Hf4WC5 (R-3m), +0.8% uniaxial strain along [0001] / GGA-PBE / V/N: 11.9 Å^3/atom
PbTeO$_{3}$ (lead(II) tellurite) (P2$_{1}$/m, no. 11), [010] axis strained uniaxially by +1% / r²SCAN / CBM effective mass: 1.54 mₑ
Li$_{2}$CuF$_{4}$ (P2$_{1}$/c, no. 14) / r²SCAN / mean Li-site bond distance (CN = 7): 2.163 angstrom
SnGeP2 (R3m) / optB86b-vdW / calculated direct band gap: 0.881 eV
rutile zinc(II) fluoride (P4$_{2}$/mnm, no. 136), uniaxial [001] strain of +3%, laterally clamped / PET-OMat-S (machine-learned potential) / E$_{strained}$ − E$_{unstrained}$: 6.057 meV atom⁻¹ / uniaxial stress σ (positive in tension): 5.073 GPa
CsCl-type lithium auride (Pm$\bar{3}$m, no. 221) / GGA-PBE / V/N: 15.3 Å^3/atom
TaNbO$_{5}$ (Pmc2$_{1}$, no. 26), (010)-plane biaxial strain: +1.5% / SevenNet-0 (machine-learned potential) / V/N: 19.1 Å^3/atom
SnPtS4, sheet, +2% uniaxial strain along a shortest lattice vector / r²SCAN / electron affinity (EA): 4.98 eV
YInAlP$_{3}$ (I4mm, no. 107) / PET-OMAD-S (machine-learned potential) / V/N: 19.7 Å^3/atom
Li$_{2}$SO$_{3}$ (Cc, no. 9) / WC (remark: doubtful) / CBM effective mass: 1.46 mₑ
ordered InGa$_{0.5}$Al$_{0.5}$O$_{3}$ (P$\bar{6}$m2, no. 187), (0001)-plane biaxial strain: -4.5% / HSE06@PBE / calculated direct band gap: 3.793 eV
Li$_{8}$PbO$_{6}$ (octalithium plumbate) (R$\bar{3}$, no. 148), [0001] axis strained uniaxially by +0.8% / PBE0@PBE / calculated band gap: 4.69 eV
TaW2MoS8 (P-6m2) / GFN1-xTB (tight binding) / V/N: 17.1 Å^3/atom
Sr$_{2}$MnO$_{3}$ (Immm, no. 71) / SevenNet-0 (machine-learned potential) (remark: without LO-TO splitting) / highest phonon wavenumber at q = 0 (without LO–TO splitting): 436 cm^-1
WVSe$_{4}$ (P2$_{1}$/c, no. 14), ferromagnetic / r2SCAN+rVV10 / net magnetic moment μ: 0.27 μB/atom
Nb$_{2}$N (niobium subnitride) (P$\bar{3}$m1, no. 164) / GGA-PBE / V/N: 13.8 Å^3/atom
CoNi2Pd (P2/m) / SevenNet-l3i5 (machine-learned potential) / G$_{Hill}$: 75.92 GPa / Hill Young's modulus E$_{H}$: 203.6 GPa / Poisson's ratio (Voigt–Reuss–Hill average): 0.341 / polycrystalline longitudinal elastic wave velocity v$_{l}$: 5.706 km s⁻¹ / v$_{t}$ (polycrystal): 2.806 km s⁻¹ / Debye characteristic temperature from elastic data: 407.8 K
CaMg$_{2}$AsBi (P3m1, no. 156) / GGA-PBEsol / harmonic mean of the directional hole effective masses: 0.175 mₑ / G$_{Hill}$: 29.05 GPa / Hill Young's modulus E$_{H}$: 71.61 GPa / elastic stiffness constant C$_{11}$: 84.42 GPa / elastic stiffness constant C$_{12}$: 31.66 GPa
CdZn2Ga2O6 (R3m), on the lattice of CdZn2In2O6 / r²SCAN / CBM effective mass: 0.15 mₑ
ordered In$_{0.25}$Sc$_{0.25}$Al$_{0.5}$N (Pm, no. 6) / PET-MAD-S 1.6 (machine-learned potential) / lowest zone-centre optic mode frequency (negative when imaginary): 127.9 cm^-1
ordered Ta$_{0.5}$Nb$_{0.5}$As$_{0.5}$P$_{0.5}$ (P3m1, no. 156), +2.4% [11$\bar{2}$0]/[0001] shear strain / MACE-MPA-0 (machine-learned potential) / E$_{strained}$ − E$_{unstrained}$: 4.163 meV atom⁻¹ / shear stress component: 3.404 GPa
ordered Al$_{0.5}$Ga$_{0.5}$P$_{0.75}$As$_{0.25}$ (Pm, no. 6), [100] axis strained uniaxially by +1.6% / GGA-PBE / CBM effective mass: 0.26 mₑ
Al$_{2}$NP (P$\bar{6}$m2, no. 187) / MACE-MPA-0+D3(BJ) (machine-learned potential) / lowest zone-centre optic mode frequency (negative when imaginary): -300.7 cm^-1
W$_{3}$Mo$_{4}$ (Fmmm, no. 69) / CHGNet 0.3.0 (machine-learned potential) / V/N: 16.1 Å^3/atom
TiNb$_{5}$C$_{3}$N$_{3}$ (Cm, no. 8), (010)-plane biaxial strain: -0.8% / GGA-PBE / V/N: 10.8 Å^3/atom
BVO4 (I-4), +0.8% uniaxial strain along [110] / GGA-PBEsol / average transverse strain: -0.023 %
ordered WSe$_{1.5}$S$_{0.5}$, two-dimensional crystal, strained +2% along both in-plane axes / HSE06@PBE / electron affinity (EA): 3.63 eV
beta-quartz silicon(IV) oxide, [1$\bar{1}$00] axis strained uniaxially by +1% / GGA-PBE / E$_{strained}$ − E$_{unstrained}$: 0.533 meV atom⁻¹ / uniaxial stress σ (positive in tension): 1.253 GPa
L10 PtZn (P4/mmm), at 6 GPa / CHGNet 0.3.0 (machine-learned potential) (remark: doubtful: it relaxed to a cell whose proportions differ from the given one's by over 8%) / V/N: 14.3 Å^3/atom [experiment: PtZn (P4/mmm) at ambient pressure: volume = 14.40 Å³/atom (diffraction)]
W4Se7S (Cm), -2% biaxial strain in the (001) plane / PET-OMAD-S+D3(BJ) (machine-learned potential) / E$_{strained}$ − E$_{unstrained}$: 8.077 meV atom⁻¹ / average in-plane stress (σ$_{xx}$ + σ$_{yy}$)/2 (tensile > 0): -3.758 GPa
WVS2Se2 (P-6m2, hexagonal), constrained to the TaWS2Se2 lattice / LDA / net magnetic moment μ: 0.08 μB/atom
AlBNSb (P$\bar{6}$m2, no. 187), using the AlBNAs cell parameters / PET-MAD-S 1.6+D3(BJ) (machine-learned potential) (remark: doubtful: it relaxed to a cell whose proportions differ from the given one's by over 8%; without LO-TO splitting) / highest phonon wavenumber at q = 0 (without LO–TO splitting): 1169 cm^-1